We ran GW (G₀W₀@PBE) on ordered Si₀.₅Sn₀.₅ in P3m1 and found that its computed minimum direct band gap is 0.908 eV.
When defect chalcopyrite ZnAl₂Se₄ is calculated with HSE06@PBE, the computed minimum direct band gap is 3.033 eV. When ZnAl2Se4 (I-4) is measured, the band gap is 3.52 eV (at 13 K, by optical spectroscopy, on a single crystal).